Calculated properties

rhombohedral aluminum carbide [R-3m], (0001) in-plane biaxial strain of +0.5% by GGA-PBE -> atomic volume 11.8 Å³ per atom; vs measured: unstrained Al4C3 (R-3m): volume = 11.42 Å³/atom (diffraction)